DFT-PBEsol gives Sn2ZnBa (space group Cmcm, No. 63) an electronic DOS in a window of about ±0.2 eV centered on the Fermi energy of 0.294 states/eV per atom.

DFT-r2SCAN predicts that Al_Ge in Sc10Ge3Te3 (space group P31m, No. 157) (1-in-9 replacement) has an energy of substitution of 1.14 eV.

DFT-HSE06 gives SnRbCl3(100) (space group P21/m, No. 11) (t_film = 16.5 Å) a calculated lowest direct band-gap energy E_dir of 4.204 eV.

optB88-vdW predicts that Be substituting for N in AgNCO (space group P21/m) (1 in 12) has a cell spin magnetic moment of 1 Bohr magnetons and a maximum site-projected spin moment of 0.097 Bohr magnetons.

DFT-PBEsol gives neutral Au_Y in CuAgAuY3Mg3 (space group P3, No. 143) (27-atom cell, μi = μi(pure element)) an E_form of 0.92 eV.

DFT-PBEsol gives La5PSe4(001) (space group I4/mmm, No. 139) (t_film = 15.0 Å) an electronic DOS in a window of about ±0.2 eV centered on the Fermi energy of 0.499 states/eV per atom.

DFT-r2SCAN predicts that BiUTe(100) (space group P4/nmm, No. 129) (t_film = 6.5 Å) has a calculated electronic band gap of 0.00 eV.

WC gives N_O (site 2 of 3) in Ti2LaKO6 (space group P4/mmm, No. 123) (N doping level: 16.7%) a calculated largest gap near EF of 0.806 eV and a calculated occupied-unoccupied gap of 0.000 eV.

DFT-PBEsol gives Zn2Cu4SiGeS8 (space group C2, No. 5) an avg. distance from Ge to its 4 NNs of 2.252 angstrom and an avg. distance from Si to its 4 NNs of 2.163 angstrom.

DFT-r2SCAN predicts that CuUSb2 (space group P4/nmm, No. 129) has an average volume per atom of 23.1 A^3/atom.

DFT-PBEsol predicts that the (11-20) surface of In3GaAsSb3 (space group R3m) (8.9 Å film) has an E_surf of 0.44 J/m2.

r2SCAN+rVV10 gives Pt4NiPd3Au4Ga4 (space group I4mm) (remark: doubtful: it includes the strain energy of another functional's geometry) an E_f of -0.39 eV per atom.

DFT-HSE06 predicts that Co9MoTa2(0001) (space group P-3m1, No. 164) (t_film = 12.4 Å) has a vacuum work function of 5.04 eV.

WC gives Sc2MnAgC (space group P4/mmm) (remark: not the ground state) an electronic DOS in a window of about ±0.4 eV centered on the Fermi energy of 0.769 states/eV per atom, a spin polarization around the Fermi energy of -24.88 % and a maximum site-projected spin moment of 2.632 Bohr magnetons.

optPBE-vdW predicts that Zn2Au2Mg3 (space group Cmmm, No. 65) has an average volume per atom of 17.9 A^3/atom.

DFT-PBEsol predicts that ScAsS4 (space group I-4, No. 82) (remark: doubtful: it relaxed to a cell whose proportions differ from the given one's by over 8%) has an average volume per atom of 23.4 A^3/atom.

DFT-HSE06 gives double perovskite YSr2SbO6(010) (t_film = 11.7 Å) a calculated lowest direct band-gap energy E_dir of 3.900 eV.

DFT-r2SCAN gives neutral V_O (next to 2 Co) in TaCo2LaBa2O8 (space group P4/mmm, No. 123) (periodic cell with 28 atoms) a mean outward relaxation of the nearest neighbours around the defect of 0.017 angstrom and a maximum host-atom displacement of 0.187 angstrom.

DFT-HSE06 gives the (001) surface of NiZnAs (space group P4/nmm) (11.0 Å film) a vacuum work function of 4.34 eV.

optB88-vdW predicts that Y2SiS(110) (space group I41/amd, No. 141) (t_film = 9.9 Å) (remark: doubtful: it includes the strain energy of another functional's geometry) has an E_surf of 1.57 J/m2.

DFT-HSE06 gives the (110) surface of BeZnS2 (space group I-42d) (5.4 Å film) a calculated electronic band gap of 3.67 eV.

SOGGA predicts that Au substituting for Pd (site 1 of 3) in Ca6Pd5 (space group C2/m) (1 in 15) has an electronic DOS in a window of about ±0.4 eV centered on the Fermi energy of 0.395 states/eV per atom.

DFT-PBEsol gives WMnNi2 (space group I4/mmm) a bulk modulus B0 of 256 GPa.

DFT-HSE06 gives BiY2SbO8 (space group Cmmm, No. 65) an average volume per atom of 13.7 A^3/atom.

DFT-HSE06 gives the (001) surface of YRuO3 (space group Pnma) (10.2 Å film) (remark: doubtful) a calculated electronic band gap of 0.61 eV. When bulk YRuO3 (Pnma) is measured, the band gap is 0.07 eV (temperature dependence of resistivity).

DFT-PBEsol predicts that Al12CoMn (space group Amm2, No. 38) has an electronic DOS in a window of about ±0.4 eV centered on the Fermi energy of 0.347 states/eV per atom.

DFT-PBEsol gives PdMgSrBa(11-20) (space group R3m, No. 160) (t_film = 6.9 Å) an electronic DOS in a window of about ±0.2 eV centered on the Fermi energy of 0.775 states/eV per atom.

DFT-r2SCAN gives neutral Ni_Fe (next to 4 Fe and 8 Ni) in Ni6Fe5Cr (space group C2/m, No. 12) (periodic cell with 24 atoms) an electronic DOS in a window of about ±0.4 eV centered on the Fermi energy of 0.747 states/eV per atom, a spin polarization around the Fermi energy of -26.96 %, a cell spin magnetic moment of 40.24 Bohr magnetons and a maximum site-projected spin moment of 3.105 Bohr magnetons.

r2SCAN+SOC gives Pd6SiSb2(10-10) (space group P-62m, No. 189) (t_film = 6.0 Å) (remark: doubtful: it includes the strain energy of another functional's geometry) an E_surf of 0.92 J/m2.

DFT-r2SCAN predicts that neutral H_i in MoTi2ZrN2 (space group P2/m, No. 10) (periodic cell with 24 atoms) has a maximum host-atom displacement of 0.030 angstrom.

HLE17 predicts that AlGaTe3(010) (space group Cc, No. 9) (t_film = 18.9 Å) has a calculated electronic band gap of 1.02 eV.

rVV10 predicts that Ag2Pt3Ti (space group P2/m, No. 10) has an electronic DOS in a window of about ±0.4 eV centered on the Fermi energy of 0.462 states/eV per atom.